{"formula": "Pb3(BO3)2", "sg": "C2/m", "xc": "DFT (r2SCAN)", "computed band gap [eV]": 3.21}
{"formula": "Zn2(BO3)(OH)", "sg": "P2_1", "xc": "hybrid DFT (HSE06)", "computed band gap [eV]": 5.05, "measured": "band gap = 5.33 eV (powder, 295 K, diffuse reflectance)"}
{"formula": "BaNbO2N", "sg": "P4/mmm", "xc": "r2SCAN+rVV10", "heat of formation [eV/atom]": -2.54}
{"formula": "SrZr27Ti26C54", "sg": "P-1", "xc": "DFT (r2SCAN)", "net spin moment [Bohr magnetons per atom]": 0.00}
{"formula": "Ba2ZnGe2S7", "sg": "P-42_1m", "xc": "hybrid DFT (HSE06)", "computed band gap [eV]": 2.89}
{"formula": "Pt2CuIn (212) surface", "sg": "P4/mmm", "xc": "DFT (r2SCAN)", "WF [eV]": 4.74}
{"formula": "famatinite Cu3SbS4", "xc": "RPBE", "remark": "on (102)", "C_dl (RPBE) [μF/cm²]": 13.4, "RPBE potential of zero charge U_PZC [V]": 0.38}
{"formula": "MnAl3", "sg": "P-3m1", "xc": "DFT (r2SCAN)", "heat of formation [eV/atom]": -0.20, "measured": "MnAl3 (phase not stated): formation enthalpy = -15.3 kcal/mol, or -0.166 eV/atom (298 K)"}